{"compound": "monoclinic ordered SiTe₀.₅S₁.₅", "space_group": "C2, #5", "method": "PET-MAD-S 1.6+D3(BJ) (machine-learned potential)", "formation energy [eV per atom]": -0.61}
{"compound": "monoclinic TiPtSiGe", "space_group": "P2₁, #4", "system": "2/2 superlattice", "method": "PET-OMAD-S (machine-learned potential)", "formation energy [eV per atom]": -0.59}
{"compound": "monoclinic Fe₂MnCoB₄", "space_group": "Pm, #6", "system": "2/2 superlattice", "method": "TPSS", "remark": "doubtful: it includes the strain energy of another functional's geometry", "formation energy [eV per atom]": -0.43}
{"compound": "A-type Y₂O₃", "expt.": "Y2O3 (cubic, Ia-3): formation enthalpy = -455.4 kcal/mol (298 K)", "method": "PBE", "formation energy [eV per atom]": -3.54}
{"compound": "monoclinic ordered TiTaSi₁.₅Ge₀.₅", "space_group": "Pm, #6", "method": "MS2", "remark": "doubtful: it includes the strain energy of another functional's geometry", "formation energy [eV per atom]": -0.30}
{"compound": "monoclinic ordered W₀.₅Mo₀.₅PSb", "space_group": "Cm, #8", "method": "r2SCAN", "formation energy [eV per atom]": -0.07}
{"compound": "hexagonal HfWN₂", "space_group": "P6̄m2, #187", "method": "revTPSS", "remark": "doubtful: it includes the strain energy of another functional's geometry", "formation energy [eV per atom]": -0.96}
{"compound": "WSSe", "system": "two-dimensional (2D) nanosheet", "method": "LDA", "remark": "doubtful: it includes the strain energy of another functional's geometry", "formation energy [eV per atom]": -0.76}
{"compound": "HfTiWMoSi4", "space_group": "Pm", "system": "2 + 2 superlattice", "method": "PBE", "formation energy [eV per atom]": -0.29}
{"compound": "TiCrNi2Sb2", "space_group": "R3m", "method": "PBEsol", "formation energy [eV per atom]": -0.29}
{"compound": "tetragonal MgGeAsP", "space_group": "P4̄, #81", "system": "2/2 superlattice", "method": "r2SCAN", "formation energy [eV per atom]": -0.38}
{"compound": "Ti2Ni2SiGe", "space_group": "R3m", "system": "1 + 1 superlattice", "method": "PBEsol", "formation energy [eV per atom]": -0.78}
{"compound": "tetragonal TiRu₂Al", "space_group": "P4/mmm, #123", "method": "r2SCAN", "remark": "doubtful: it includes the strain energy of another functional's geometry", "formation energy [eV per atom]": -0.82}
{"compound": "half-Heusler TiNiGe", "method": "LDA", "formation energy [eV per atom]": -0.78}
{"compound": "β-SrSi₂", "expt.": "formation enthalpy = -120.9 kJ/mol (298 K, Knudsen effusion mass spectrometry and weight loss)", "method": "revPBE+D3(BJ)", "remark": "doubtful: it includes the strain energy of another functional's geometry", "formation energy [eV per atom]": -0.42}
{"compound": "monoclinic ordered Ga₀.₅Al₀.₅As₀.₂₅P₀.₅Sb₀.₂₅", "space_group": "Pm, #6", "method": "LDA", "remark": "doubtful: it includes the strain energy of another functional's geometry", "formation energy [eV per atom]": -0.33}